Calculated properties

Crystal  Symmetry  Functional  Result  measured
TlCs2Sb  #11  r2SCAN+rVV10  hole mass (at 12° from [10−1]) 1.0 m_e; hole mass (along b) 1.3 m_e; hole mass (at 9° from [101]) 1.9 m_e  -
Ba5O13P3  #176  r²SCAN  hole mass (in the ab plane) 27 m_e; hole mass (along c) 6.0 m_e  -
MnCu5Br12  #12  r2SCAN+U+rVV10  hole mass (at 5° from the normal to the ab plane) 4.4 m_e; hole mass (along b) 9.4 m_e; hole mass (at 5° from a) 25 m_e  -
HfNa6O5  #107  r²SCAN  hole mass (in the ab plane) 3.2 m_e; hole mass (along c) 9.4 m_e  -
CdCs2PH  #11  r2SCAN+rVV10  hole mass (along b) 1.4 m_e; hole mass (at 6° from c) 12 m_e; hole mass (at 6° from the normal to the bc plane) 13 m_e  -
EuPaO4  R-3m  r²SCAN  hole mass (in the ab plane) 5.7 m_e  -
SnAu2BaS4  #23  r2SCAN+rVV10  hole mass (along b) 0.34 m_e; hole mass (along c) 0.55 m_e; hole mass (along a) 1.7 m_e  -
MgAg2GeSe4  #82  r2SCAN+rVV10  hole mass (in the ab plane) 1.2 m_e; hole mass (along c) 0.64 m_e  -
IrK2Br2F4  #12  r²SCAN  hole mass (at 18° from the normal to the ab plane) 1.9 m_e; hole mass (along b) 3.9 m_e; hole mass (at 18° from a) 12 m_e  -
CrGaS3  #62  r²SCAN  hole mass (along b) 0.98 m_e; hole mass (along a) 5.4 m_e; hole mass (along c) 19 m_e  -
SiAs2  #12  r2SCAN+rVV10  hole mass (at 15° from the normal to the bc plane) 0.20 m_e; hole mass (along b) 1.0 m_e; hole mass (at 15° from c) 1.5 m_e  -
K2MnP2S7  P-1  r2SCAN+rVV10  hole mass (at 24° from the normal to the ac plane) 12 m_e; hole mass (at 13° from [110]) 28 m_e; hole mass (at 22° from the normal to the ab plane) 29 m_e  -
Cs4Pm3BiS8  R-3m  r2SCAN+rVV10  hole mass (in the ab plane) 1.0 m_e; hole mass (along c) 4.1 m_e  -
FeSe2O5  #60  r2SCAN+U  hole mass (along c) 28 m_e  -
beta-InSe  -  r2SCAN+rVV10  hole mass (in the ab plane) 1.7 m_e; hole mass (along c) 0.12 m_e  InSe (gamma-rhombohedral, R3m): hole mass = 0.17 m_e (along c, quoted measured value from earlier work); InSe (hexagonal): hole mass = 0.5 m_e (in the basal plane)
FeRaAtO6  #149  r2SCAN+U  hole mass (in the ab plane) 7.9 m_e; hole mass (along c) 10 m_e  -